Computed values

SnPtS2Se2 [No. 156], Ga_Sn, substitution level 1/4 by r2SCAN+D3(BJ) (remark: doubtful) → total magnetic moment per cell 0.218 Bohr magnetons, largest atomic spin magnetic moment 0.018 Bohr magnetons
ordered Cd0.5Zn0.5O [No. 156], Cd_Zn[0] (site 2 of 3), supercell size: 36 atoms, reference: pure elements by PET-OMat-S+D3(BJ) (machine-learned potential) → E_form 0.69 eV
CsCl-type LiAg [Pm-3m] by PET-MAD-S 1.6 (machine-learned potential) → mean atomic volume 15.6 Å³ per atom; vs measured: volume = 15.90 Å³/atom (diffraction)
Ta3CN2(0 1 0) slab [No. 38], 13.5 Å thin film by r2SCAN → density of states within about 0.2 eV of the Fermi energy 0.344 states/eV per atom
MgTa2O6 [P42/mnm] by PBE → calculated largest gap near EF 2.950 eV, calculated E_gap (HOMO-LUMO) 2.950 eV; vs measured: band gap = 4.28 eV (absorption edge in optical transmission)
ordered Al0.75Ga0.25P(0 1 0) slab [No. 8], 9.6 Å thin film by PBE0@PBE → calculated direct gap Eg,dir 3.305 eV
Hf2ZrTiN4 [P2/m], Sn substituting for Ti, 1 in 4 by PET-OMAD-S (machine-learned potential) → substitution energy E_sub 6.09 eV
Na2HgSn(1 1 0) slab [No. 216], 7.6 Å thin film by PBE (remark: doubtful: it includes the strain energy of another functional's geometry) → surface energy σ 0.29 J m⁻²
Au4In4Sn3Sb [No. 6] by r2SCAN → mean atomic volume 24.7 Å³ per atom
B4NP3 [Pmm2], neutral P vacancy (site 2 of 2), 32-atom cell by PBE+D3 (remark: doubtful) → total magnetic moment per cell 1 Bohr magnetons
PtPdTe4(0 0 1) slab [No. 14], 9.9 Å thin film by HSE03 (remark: doubtful: the step to a band edge, which was taken from another method's bands, may not hold here) → work function φ 4.67 eV
rhombohedral Bi2Se3 [R-3m] by PET-OMat-S+D3(BJ) (machine-learned potential) → mean atomic volume 28.3 Å³ per atom; vs measured: volume = 28.38 Å³/atom (diffraction)